Computed values

Crystal; Space group; System; experiment; Functional; Remark; Calculated width of the largest electronic gap close to EF [eV]; Calculated electronic gap between occupied and empty levels [eV]
GeSi3O8; C2, monoclinic; neutral interstitial Si (Si_i), 24-site supercell; -; HSE06@PBE; -; 3.700; 3.700
Rb2Al2As2O7; Imm2, orthorhombic; N on the O site (NO) (3-fold site), 14.3% N-doped; -; r2SCAN+D3(BJ); -; 2.175; 1.449
MoSeTe; P-6m2; As substituting for Se, 1 in 8; -; PBE+D3(BJ); -; 0.225; 0.000
MgCuO2; P21/m; Ag substituting for Cu (site 2 of 2), 1 in 8; -; DFT (PBEsol); -; 0.890; 0.016
HfTiGe2O8; Immm, orthorhombic; -; -; PBE0; -; 3.928; 3.928
GaAl4As3Sb2; Cm, monoclinic; neutral As antisite on the Al site (AsAl) (site 2 of 4), 30-site supercell; -; DFT (PBE); -; 0.609; 0.609
Ge5Si3; P1, triclinic; -; -; PW91; -; 0.495; 0.495
A-type La2O3; -; -; band gap 5.5 eV (optical edge); HSE06+D3(BJ)-ATM; -; 5.357; 5.357
CdZn2S3; P3m1, trigonal; As on the S site (AsS) (next to 1 Cd and 3 Zn), 8.33% As-doped; -; hybrid DFT (HSE06); -; 2.028; 0.000
ScInGa2O6; R3, rhombohedral; Cd on the In site (CdIn), site fraction 1/4; -; PW91; -; 2.356; 0.000
HfZrGe2O8; I-4m2, tetragonal; neutral Zr antisite on the Ge site (ZrGe) (site 2 of 2), 36-site supercell; -; DFT (PBE); -; 4.354; 4.354
Zr3TiO8; I-42m, tetragonal; -; -; DFT (PBE); -; 3.407; 3.407
tetragonal ZrO2; -; neutral interstitial Zr (Zr_i), (001)-oriented, in-plane biaxial strain of -1.2%, supercell size 24 atoms; undoped ZrO2 (tetragonal, P42/nmc): band gap 5.8 eV; HSE06@PBE; -; 2.947; 1.757
InAl2N3; Cmc21, orthorhombic; Cd on the In site (CdIn), site fraction 1/6; -; DFT (PBE); -; 1.927; 0.000
YScIn2N4; Pmm2, orthorhombic; neutral N vacancy (VN) (site 1 of 4), 32-site supercell; -; DFT (LDA); -; 0.638; 0.000
wurtzite MgTe; P63mc; -; band gap 3.49 eV (β, wurtzite, direct); PBEsol+D3; -; 2.427; 2.427
SnC; P63mc, hexagonal; -; -; DFT (r2SCAN); -; 1.138; 1.138
K3Cl2Br; P-3m1; neutral Cl-on-Br antisite, 36-atom cell; -; HSE06@PBE; -; 5.677; 5.677
2H-SiC; P63mc; neutral C vacancy, 36-atom cell; undoped SiC (2H, P63mc): band gap 3.2 eV; rSCAN; -; 1.699; 0.000
Pb3Hf3N8; Imm2, orthorhombic; -; -; hybrid DFT (HSE06); -; 0.648; 0.648
Cd2SiMoO7; Cm, monoclinic; -; -; DFT (PBEsol); -; 2.283; 2.283
WMoSSe3; P3m1, trigonal; I on the Se site (ISe) (site 2 of 3), site fraction 1/12; -; PBE+D3(BJ); -; 0.405; 0.000
InAl2P3; Imm2, orthorhombic; -; -; r2SCAN0; -; 3.074; 3.074
HfSnO4; Pmn21, orthorhombic; neutral O vacancy (VO) (next to 2 Hf and 1 Sn), 24-site supercell; -; HSE06@PBE; -; 2.461; 2.461
LaGaO3; Imma; -; LaGaO3 (Pnma): band gap 4.4 eV; hybrid DFT (HSE06); -; 5.244; 5.244
LaYAl2O6; R32; Hf substituting for La, 1 in 4; -; DFT (PBE); doubtful: the moment doesn't fit the electron count, so bands are partly filled on this k-mesh; 4.509; 0.000
kalsilite (KAlSiO4); P63, hexagonal; neutral Al vacancy (VAl), 42-site supercell; -; DFT (PBEsol); -; 4.200; 0.000
In2GeSiO7; Cm, monoclinic; neutral O vacancy (VO) (site 4 of 5), 33-site supercell; -; DFT (PBEsol); -; 1.510; 1.510
GaAl2P2As; P3m1; Hg substituting for Al (next to 3 As and 1 P), 1 in 8; -; DFT (PBE); -; 0.885; 0.000
defect chalcopyrite CdGa2Se4; -; neutral Se vacancy (VSe), 35-site supercell; undoped CdGa2Se4 (I-4): band gap 2.43 eV (single crystal, photoelectric measurements); HSE06@PBE; -; 2.335; 2.335
monoclinic In2Ge2O7; -; neutral O vacancy (VO) (site 2 of 3), 33-site supercell; undoped In2Ge2O7 (C2/m): band gap 4.43 eV; HSE06@PBE; -; 3.118; 3.118
zircon-type YAsO4; -; -; -; mBJ; -; 5.745; 5.745